DFT results

According to rSCAN, HfTaC2 (Cm) has an average DOS within approximately ±0.4 eV of the Fermi level of 0.242 states/eV per atom.

At the DFT-LDA level, Mo4Se3Te5 (Pm) (at 2 GPa) (remark: doubtful: the average over energy may be far from the value at the Fermi level itself, and can even change the other way) shows an average DOS within approximately ±0.4 eV of the Fermi level of 0.345 states/eV per atom.

According to DFT (PBEsol), monoclinic Nb6C5 (C2/m) (+1.5% biaxial strain in the (010) plane) has an average DOS within approximately ±0.4 eV of the Fermi level of 0.347 states/eV per atom, a strain energy Es of 8.331 meV per atom and an avg. in-plane stress (+ = tension) of 7.524 GPa.

According to r2SCAN meta-GGA, monoclinic TiPt₃SSe₇ (#6) (at a pressure of 2 GPa) has an average DOS within approximately ±0.4 eV of the Fermi level of 0.198 states/eV per atom.

At the DFT (PBEsol) level, Si6CGe5 (P3m1) shows an average DOS within approximately ±0.4 eV of the Fermi level of 0.088 states/eV per atom.

At the DFT (PBE) level, monoclinic HfZr₃Se₈ (#12) ([100], [010] shear strain component = +3.6%) shows an average DOS within approximately ±0.4 eV of the Fermi level of 0.322 states/eV per atom, a strain energy Es of 4.873 meV per atom and a shear stress σs of 1.901 GPa.

According to PBE+D3, trigonal Bi₂Se (#164) has an average DOS within approximately ±0.4 eV of the Fermi level of 0.421 states/eV per atom.

According to DFT (PBE), TaNb2N3 (Amm2) (-1% uniaxial strain along [100]) has an average DOS within approximately ±0.4 eV of the Fermi level of 0.203 states/eV per atom, a strain energy Es of 1.887 meV per atom and a σ (uniaxial, tension positive) of -5.564 GPa.

At the DFT (PBEsol) level, Mo3P (I-42m) (-1.5% uniaxial strain along [001]) shows an average DOS within approximately ±0.4 eV of the Fermi level of 0.684 states/eV per atom, a strain energy Es of 3.464 meV per atom and a σ (uniaxial, tension positive) of -5.106 GPa.

At the DFT (PBE) level, orthorhombic Sn₂Si₅ (#74) shows an average DOS within approximately ±0.4 eV of the Fermi level of 0.196 states/eV per atom.

According to r2SCAN meta-GGA, trigonal Ga₂Al₄N₃Sb₃ (#156) (at a pressure of 0.5 GPa) has an average DOS within approximately ±0.4 eV of the Fermi level of 0.265 states/eV per atom.

According to DFT (PBE), monoclinic Cd₅HgTe₆ (#12) (at a pressure of 3 GPa) (remark: doubtful) has an average DOS within approximately ±0.4 eV of the Fermi level of 0.280 states/eV per atom.

At the r2SCAN meta-GGA level, orthorhombic AgFeMnO₄ (#74) (remark: not the ground state) shows an average DOS within approximately ±0.4 eV of the Fermi level of 0.215 states/eV per atom, a DOS spin polarization near EF of -8.66 % and a largest atomic spin magnetic moment of 4.108 Bohr magnetons.

According to DFT-LDA, orthorhombic SnGeTe₄ (#36) has an average DOS within approximately ±0.4 eV of the Fermi level of 0.486 states/eV per atom.

As measured, ScFeGe (hexagonal Fe2P-type, P-62m) has an ordered moment of 0.53 μB (single crystal, for Fe, 4 K, single-crystal neutron diffraction). At the DFT (PBE) level, ScFeGe (P-62m) (spins alternating (0001) planes) shows an average DOS within approximately ±0.4 eV of the Fermi level of 0.817 states/eV per atom, a largest atomic spin magnetic moment of 2.079 Bohr magnetons and an energy relative to the ferromagnetically initialized state of -24.12 meV per Fe atom.

According to DFT (PBEsol), orthorhombic Hf₂Zr₃Ti₃Si₈ (#25) (at a pressure of 3 GPa) has an average DOS within approximately ±0.4 eV of the Fermi level of 0.515 states/eV per atom.